{"formula": "Rh2O3(II)-type Ga2O3", "experiment": "Ga2O3 (C2/m): volume 10.44 Å³/atom (273 K, diffraction)", "xc": "SevenNet-l3i5 (machine-learned potential)", "volume [Å³ per atom]": 10}
{"formula": "K3Ag2F7", "sg": "Ccce", "case": "neutral Ag vacancy, 24-atom cell, from the pure elements", "xc": "MS-B86bl", "remark": "doubtful: it includes the strain energy of another functional's geometry", "formation energy [eV]": 1.3}
{"formula": "Ge1 Si2 Sn3", "sg": "I-4m2, No. 119", "case": "neutral Ge vacancy, 30 atoms per supercell, pure elements as reference", "xc": "r2SCAN meta-GGA", "formation energy [eV]": 2.1}
{"formula": "MgPSe3", "sg": "R-3", "case": "sheet, 1 layer", "xc": "rVV10", "ionization potential [eV]": 6.0}
{"formula": "Zr2TiV6Mn3", "sg": "Immm", "xc": "HSE06 hybrid DFT", "theoretical band gap [eV]": 0.0}
{"formula": "diaboleite (H4Pb2CuO4Cl2)", "case": "S on the Cl site (1-fold site), 1 of 4 replaced", "xc": "MN15", "theoretical widest gap near the Fermi level [eV]": 2.834, "theoretical gap between filled and empty levels [eV]": 2.834, "net spin moment of the cell [μB]": 3, "largest spin moment on one atom [μB]": 0.752}
{"formula": "Al3 Ru1 Sn2 Y3", "sg": "P-62m, No. 189", "xc": "PET-MAD-S 1.6 (machine-learned potential)", "remark": "without LO-TO splitting", "highest zone-center phonon frequency [cm⁻¹]": 351}
{"formula": "F6 Ni1 Sn2", "sg": "P-3, No. 147", "case": "(10-10) surface plane, thickness t = 15.2 Å", "xc": "HSE06 hybrid DFT", "electron affinity [eV]": 2.7}
{"formula": "Sr2MnGe2O7", "sg": "P-421m", "case": "neutral O vacancy (site 3 of 3), 48-atom cell", "xc": "r2SCAN meta-GGA", "net spin moment of the cell [μB]": 20, "largest spin moment on one atom [μB]": 4.212}
{"formula": "Pd2 Y3", "sg": "P4/mbm, No. 127", "case": "(100) surface plane, thickness t = 15.4 Å", "xc": "HISS", "theoretical band gap [eV]": 0.0}
{"formula": "K2NbCl6", "sg": "P-3m1", "xc": "DFT (PBEsol)", "density of states within about 0.2 eV of the Fermi level [states/eV per atom]": 0.989}
{"formula": "Cu1 In1 Pd2", "sg": "I4/mmm, No. 139", "case": "(100) surface plane, thickness t = 4.1 Å", "xc": "DFT (PBEsol)", "remark": "doubtful", "work function [eV]": 4.7}
{"formula": "Ge1 Hf1 V1", "sg": "P4/nmm, No. 129", "case": "(100) surface plane, thickness t = 7.3 Å", "xc": "HSE06 hybrid DFT", "theoretical band gap [eV]": 0.0}
{"formula": "Au2 Mg1 Y1 Zn2", "sg": "P-3m1, No. 164", "xc": "r2SCAN meta-GGA", "lattice constant a [Å]": 4.457, "lattice constant c [Å]": 6.597, "density [g/cm³]": 9.332, "mean distance to the nearest neighbour [Å]": 2.727, "shortest distance between two atoms [Å]": 2.576}
{"formula": "Ag1 Rh2 Sn2", "sg": "P4/mbm, No. 127", "case": "(100) surface plane, thickness t = 11.3 Å", "xc": "r2SCAN meta-GGA", "work function [eV]": 4.5}
{"formula": "Ba1 Ge3 Pt1", "sg": "I4mm, No. 107", "case": "Fe on the Pt site, 1 of 5 replaced", "xc": "PET-OMat-S (machine-learned potential)", "substitution energy [eV]": 1.8}
{"formula": "Sc12ZnIn3", "sg": "P4/mmm", "case": "Mg substituting for In (site 2 of 2), 1 in 6", "xc": "HSE06 hybrid DFT", "density of states within about 0.4 eV of the Fermi level [states/eV per atom]": 1.117}
{"formula": "Pb2 Se1 Sr1 Te2", "sg": "Immm, No. 71", "xc": "DFT (PBEsol)", "bulk modulus [GPa]": 44}
{"formula": "Sr2PdCuAs4", "case": "(110) film, about 8 Å thick (on the ordered crystal's own axes), with Pt for the outermost Pd", "xc": "HSE06 hybrid DFT", "theoretical band gap [eV]": 0.0}
{"formula": "Bi1 O6 Sr3", "sg": "R-3, No. 148", "case": "Sb on the Bi site (site 2 of 2), 1 of 4 replaced", "xc": "HSE06 hybrid DFT", "remark": "doubtful: it includes the strain energy of another functional's geometry", "substitution energy [eV]": -2.8}
{"formula": "Ca1 Se4 Y2", "sg": "P2/m, No. 10", "case": "P on the Se site (5-fold site), 1 of 16 replaced", "xc": "PBEsol+SOC", "remark": "doubtful: the moment doesn't fit the electron count, so bands are partly filled on this k-mesh", "net spin moment of the cell [μB]": 0.775, "largest spin moment on one atom [μB]": 0.158, "largest orbital moment on one atom, in size [μB]": 0.007}
{"formula": "Mo1 O4 Tl2", "sg": "C2, No. 5", "case": "W on the Mo site, 1 of 4 replaced", "xc": "r2SCAN meta-GGA", "remark": "doubtful: two programs disagree under PBEsol", "substitution energy [eV]": -0.6}
{"formula": "Hf2Zr2NbS10", "sg": "P3m1", "case": "P substituting for S (site 4 of 10), 1 in 30", "xc": "HSE06+D3(BJ)", "remark": "doubtful: it includes the strain energy of another functional's geometry", "substitution energy [eV]": 3.2}
{"formula": "trirutile NiSb2O6", "case": "(100) surface plane, thickness t = 9.3 Å", "xc": "HISS", "ionization potential [eV]": 9.4}
{"formula": "Cd1 Pb1 Sn2 Te4", "sg": "C2/m, No. 12", "case": "(010) surface plane, thickness t = 6.6 Å", "xc": "HSE06 hybrid DFT", "ionization potential [eV]": 4.6}
{"formula": "Mg3 Rh2 Ru1 Sn3", "sg": "P-62m, No. 189", "case": "neutral Mg self-interstitial, 27 atoms per supercell, pure elements as reference", "xc": "rVV10", "remark": "doubtful: it includes the strain energy of another functional's geometry", "formation energy [eV]": 2.1}
{"formula": "P1 Ru1 Sr1 Zn1", "sg": "P4/nmm, No. 129", "case": "(101) surface plane, thickness t = 11.1 Å", "xc": "HSE06 hybrid DFT", "theoretical band gap [eV]": 0.0}
{"formula": "Au1 Mg1 Y2", "case": "thin (110)-oriented layer, thickness of about 8 Å, with substitution of the outermost Au by Cu", "xc": "v2-sregTM", "work function [eV]": 3.6}
{"formula": "As3 Ga2 In4 Sb3", "sg": "P3m1, No. 156", "case": "Sn on the In site (site 4 of 4), 1 of 12 replaced", "xc": "HSE06 hybrid DFT", "theoretical gap between filled and empty levels [eV]": 0.000}
{"formula": "Nb2 Pd1 Se6", "sg": "C2/m, No. 12", "case": "neutral Nb self-interstitial, 27-atom supercell", "xc": "r2SCAN+rVV10", "largest shift of a host atom [Å]": 2.076}
{"formula": "Ba1 Ge1 Pd2", "sg": "R-3m, No. 166", "case": "(11-20) surface plane, thickness t = 13.1 Å", "xc": "r2SCAN meta-GGA", "surface energy [J/m²]": 0.8}
{"formula": "Ba2UCuO6", "sg": "I4/m", "case": "F substituting for O (4-fold site), 1 in 18", "xc": "r2SCAN meta-GGA", "substitution energy [eV]": -1.0}